First-principles data

LDA gives CuAu-type In0.5Ga0.5P a B0 of 79 GPa. PBE gives CrNbO4 (Cmmm, orthorhombic) a B0 of 209 GPa. When CrNbO4 (alloy, P42/mnm) is measured, the bulk modulus is 180 GPa. WC gives cubic GeSe a B0 of 68 GPa. When GeSe (Pnma) is measured, the bulk modulus is 37.9 GPa. PBEsol predicts that Mg2SnTe3 (Immm, orthorhombic) has a B0 of 49 GPa. SevenNet-0 (machine-learned potential) predicts that ordered GaP0.75As0.25 (Cm, monoclinic) has a B0 of 71 GPa. PBEsol gives Al2NP (P3m1) a B0 of 117 GPa. SevenNet-0 (machine-learned potential) gives Mg2HfGeO6 (R3) a B0 of 147 GPa. PET-MAD-S 1.6 (machine-learned potential) gives YGaN2 (R-3m, rhombohedral) a B0 of 184 GPa. r²SCAN gives MgO (F-43m) (on the lattice of ZnO) a B0 of 128 GPa. Experimentally, unstrained MgO (rock-salt, Fm-3m) has a bulk modulus of 167 GPa (extrapolated to the athermal limit). PET-OMat-S (machine-learned potential) gives fcc Fe a B0 of 110 GPa. Measurements on Fe (Fm-3m) find a bulk modulus of 127 GPa (fcc, zero-pressure value from linear pressure fit, synchrotron X-ray diffraction). PET-OMat-S (machine-learned potential) predicts that gray Se has a B0 of 8 GPa. In experiments on Se (P3121), the bulk modulus is 9.1 GPa (hexagonal, 298 K). MACE-MPA-0+D3(BJ) (machine-learned potential) gives InAl2As2Sb (Cm, monoclinic) a B0 of 66 GPa. SevenNet-l3i5 (machine-learned potential) predicts that In2Ga2N3Sb (P1, triclinic) has a B0 of 41 GPa. PET-OMat-S (machine-learned potential) predicts that Fe2AsI (P-6m2) has a B0 of 45 GPa. PW91 predicts that zinc-blende ZnSe (F-43m) has a B0 of 58 GPa. In the lab, ZnSe (F-43m) shows a bulk modulus of 62.5 GPa. GFN1-xTB (tight binding) gives rock salt InP (Fm-3m, cubic) a B0 of 101 GPa. Experiment gives InP (Fm-3m) a bulk modulus of 130 GPa (NaCl, high-pressure phase, extrapolated to zero pressure, ADXD). PBE predicts that fcc Sc has a B0 of 51 GPa. In the lab, Sc (P63/mmc) shows a bulk modulus of 57 GPa (293 K, adiabatic). PBE predicts that rock salt SnAs has a B0 of 65 GPa. PET-OMAD-S (machine-learned potential) gives SnGe4SSe4 (C2/m) a B0 of 58 GPa. MACE-MPA-0 (machine-learned potential) gives Co2OS (P3m1) (remark: doubtful: it relaxed to a cell whose proportions differ from the given one's by over 8%) a B0 of 72 GPa. PBE gives AgLi (Pm-3m, cubic) (in the AgMg lattice) a B0 of 21 GPa. MACE-MPA-0 (machine-learned potential) predicts that ordered Ta0.25Nb0.75N (P3m1, trigonal) has a B0 of 222 GPa. MACE-MPA-0 (machine-learned potential) gives Lu2TaNbO8 (P2) a B0 of 116 GPa. PBEsol gives TaAs2 (I4/mmm, tetragonal) a B0 of 160 GPa.